{"compound": "MgHgS2", "space_group": "No. 115", "method": "GLLB-SC", "hole effective mass (harmonic mean over directions) [m₀]": 0.477}
{"compound": "rock-salt ScS", "method": "DFT (LDA)", "remark": "without LO-TO splitting", "highest Γ-point phonon frequency [cm-1]": 342}
{"compound": "MgZnSSe", "space_group": "No. 25", "system": "(010)-plane biaxial strain: +0.8%", "method": "GLLB-SC", "hole effective mass (harmonic mean over directions) [m₀]": 0.502}
{"compound": "zinc-blende BeSe", "space_group": "F-43m", "system": "+1.2% uniaxial strain along [110]", "method": "DFT-PBEsol", "modulus of rigidity (Hill average) [GPa]": 53.30, "E_VRH [GPa]": 130.2, "energy relative to the unstrained structure [meV per atom]": 0.895, "axial stress under uniaxial loading (tensile positive) [GPa]": 1.595, "Poisson's ratio from the Hill-averaged bulk and shear moduli": 0.222}
{"compound": "SrZn2P2", "space_group": "No. 164", "experiment": "band gap 1.7 eV (powder, diffuse reflectance)", "method": "HSEsol", "computed band gap [eV]": 1.37}
{"compound": "TaMo", "space_group": "No. 221", "system": "1/1 superlattice", "method": "WC", "DOS near EF (about ±0.4 eV) [states/eV per atom]": 0.655}
{"compound": "zinc-blende CdSe", "system": "-0.8% uniaxial strain parallel to [001]", "experiment": "unstrained CdSe (sphalerite, F-43m): band gap 1.7 eV (300 K, direct)", "method": "DFT-PBEsol", "computed band gap [eV]": 0.42}
{"compound": "TaSiC2", "space_group": "No. 187", "method": "PET-OMat-S (machine-learned potential)", "second-order elastic constant C44 [GPa]": 62.11, "Poisson's ratio from the Hill-averaged bulk and shear moduli": 0.396}
{"compound": "B1 PbS", "system": "starting from the Pmmn structure", "experiment": "volume 26.15 Å³/atom (diffraction)", "method": "PET-OMat-S (machine-learned potential)", "V/N [Å³ per atom]": 27.0}
{"compound": "famatinite (Cu3SbS4)", "system": "pressurized to 8 GPa", "experiment": "Cu3SbS4 (I-42m) at ambient pressure: volume 19.49 Å³/atom (diffraction)", "method": "DFT-r2SCAN", "V/N [Å³ per atom]": 17.8}
{"compound": "defect chalcopyrite ZnGa2S4", "system": "same cell size and shape as CdGa2S4", "method": "HSE06@PBE", "computed Eg (direct) [eV]": 3.068}
{"compound": "hawleyite (CdS)", "experiment": "CdS (hexagonal, P63mc): shear modulus 15 GPa (polycrystal, 293 K), Young's modulus 42 GPa (293 K, polycrystal average from single-crystal data)", "method": "PET-OMAD-S (machine-learned potential)", "modulus of rigidity (Hill average) [GPa]": 16.64, "E_VRH [GPa]": 45.69, "second-order elastic constant C11 [GPa]": 72.29, "second-order elastic constant C12 [GPa]": 53.92, "second-order elastic constant C44 [GPa]": 24.75, "max. Γ phonon freq. (computed cell) [cm-1]": 279.1}
{"compound": "VNb2CN2", "space_group": "No. 139", "method": "DFT-PBEsol", "bulk modulus B0 [GPa]": 259}
{"compound": "hexagonal Li3Sb", "space_group": "No. 194", "experiment": "density 2.96 g/cm³ (α, Na3As type, high-temperature modification), a = 4.701 Å (α, hexagonal)", "method": "DFT-r2SCAN", "density ρ [g/cm3]": 3.006, "mean nearest-neighbor separation [Å]": 2.700, "unit cell dimension a [Å]": 4.676, "unit-cell edge length c [Å]": 8.320, "avg. 1NN shell distance (Li site) [Å]": 2.963}
{"compound": "fluorite-type PtSn2", "space_group": "Fm-3m", "method": "PET-OMAD-S (machine-learned potential)", "bulk modulus B0 [GPa]": 93}
{"compound": "Al3P2N", "space_group": "Cmc21", "method": "mBJ", "computed band gap [eV]": 2.74}
{"compound": "cubic LaH2", "experiment": "resistivity 30 μΩ cm (295 K)", "method": "DFT-PBEsol", "bulk resistivity at room temperature [μΩ·cm]": 16.3}
{"compound": "CuIr", "space_group": "No. 123", "method": "PET-OMAD-S (machine-learned potential)", "bulk modulus B0 [GPa]": 234}
{"compound": "rutile SnO2", "space_group": "P42/mnm", "system": "-2% biaxial strain in the (001) plane", "experiment": "unstrained SnO2 (rutile, P42/mnm): electron mobility 250 cm²/(V s)", "method": "PBEsol on HSE06 bands+SOC", "electron mobility averaged over all directions at 300 K [cm2/V·s]": 309.9, "mean electron mobility in the plane of strain at 300 K [cm2/V·s]": 264.2, "electron mobility μ⊥ (perpendicular to the strained plane, T = 300 K) [cm2/V·s]": 401.4}
{"compound": "In2GaN3", "space_group": "No. 164", "method": "DFT (LDA)", "V/N [Å³ per atom]": 11.4}
{"compound": "Heusler HfPd2Ga", "method": "PET-OMAD-S (machine-learned potential)", "bulk modulus B0 [GPa]": 158}
{"compound": "Mg4H3F5", "space_group": "No. 44", "method": "DFT-PBE", "formation energy [eV per atom]": -2.25}
{"compound": "GeC", "space_group": "No. 166", "system": "+2.4% uniaxial deformation along [0001], cell otherwise fixed", "method": "PBE+D3", "hole effective mass (harmonic mean over directions) [m₀]": 0.305}
{"compound": "AuCuAl", "space_group": "No. 216", "method": "DFT (LDA)", "bulk modulus B0 [GPa]": 131}
{"compound": "AlSb", "space_group": "No. 216", "system": "under +5.4% shear between [001] and [110]", "experiment": "unstrained AlSb (F-43m): electron mass 0.3 m_e (mean value)", "method": "DFT-PBEsol", "remark": "doubtful", "average electron effective mass [m₀]": 0.16}
{"compound": "Sc2CuAu", "space_group": "No. 123", "method": "DFT-PBEsol", "remark": "doubtful: the cell and its end members may not have kept one structure", "mixing enthalpy with respect to Pm-3m ScAu and Pm-3m ScCu [meV per atom]": 2.343}
{"compound": "V2CN", "space_group": "No. 187", "method": "PW91", "DOS near EF (about ±0.2 eV) [states/eV per atom]": 0.550, "⟨vF⟩ [10⁵ m/s]": 4.155}
{"compound": "GaAlN2", "space_group": "No. 160", "system": "pressurized to 3 GPa", "method": "DFT-PBEsol", "remark": "without LO-TO splitting", "highest Γ-point phonon frequency [cm-1]": 721}
{"compound": "antifluorite Li2Se", "space_group": "Fm-3m", "system": "+2% biaxial strain in the (111) plane", "method": "GW (G₀W₀@PBE)", "computed Eg (direct) [eV]": 4.859}
{"compound": "antifluorite K2Te", "method": "PET-OMAD-S (machine-learned potential)", "polycrystalline longitudinal elastic wave velocity vl [km s⁻¹]": 2.896, "speed of sound (shear waves, polycrystal) [km s⁻¹]": 1.607, "Debye temperature from elastic constants [K]": 150.8}
{"compound": "OsAsS", "space_group": "P21/c", "system": "on the lattice of FeAsS", "method": "DFT-HSE06", "computed band gap [eV]": 1.91}
{"compound": "CaAuP", "space_group": "No. 216", "method": "DFT-PBEsol", "formation energy [eV per atom]": -0.62}